Computed values

## Cd4Sn2STe5 (P3m1)
HSE06 results
calculated energy gap: 0.00 eV

## NaLuTe2 (P63/mmc)
CAM-B3LYP+SOC results
calculated energy gap: 4.19 eV

## TiCo2Al (P4/mmm), in the MnCo2Al lattice
r2SCAN results
calculated energy gap: 0.00 eV

## HfZrW2C4 (P2/m)
r2SCAN results
calculated energy gap: 0.00 eV

## FeOI (P2/c)
B1WC results
remark: doubtful
calculated energy gap: 1.19 eV

## chalcopyrite lithium gallium selenide
MS2 results
calculated energy gap: 2.68 eV
expt.: band gap 3.4 eV (powder, optical band gap)

## Ir2Sn2SeS (Pc), biaxial ε_∥ = -2.4%, (010) plane
HSE06 results
calculated energy gap: 1.11 eV

## Te2Se (P6_3mc), under uniaxial strain of +3% in the [0001] direction, other dimensions fixed
revM11 results
calculated energy gap: 4.43 eV

## L12 TiCo3 (Pm-3m)
MVS results
remark: doubtful
calculated energy gap: 0.00 eV

## NbMo5W3 (Imm2)
LAK results
calculated energy gap: 0.00 eV

## Ba2MnSe4 (Fmmm), under uniaxial strain of -3% in the [100] direction, other dimensions fixed
HSE06 results
remark: not the ground state
calculated energy gap: 0.00 eV

## Ag7Cu (P4/mmm), biaxial ε_∥ = +2%, (110) plane
vdW-DF-cx results
calculated energy gap: 0.00 eV

## W2MoNi (Fm-3m), on the lattice of Ti2MoNi
HSE06 results
calculated energy gap: 0.00 eV

## pyrite-type PtBi2 (Pa-3)
rev-vdW-DF2 results
calculated energy gap: 0.00 eV
expt.: band gap 0 eV (β, a metal, no gap)

## MgTiGa2 (P4/mmm)
PBEsol results
calculated energy gap: 0.00 eV

## Pb5Mg2Se2Te5 (R3m), biaxial ε_∥ = +1.5%, (0001) plane
r2SCAN results
calculated energy gap: 0.86 eV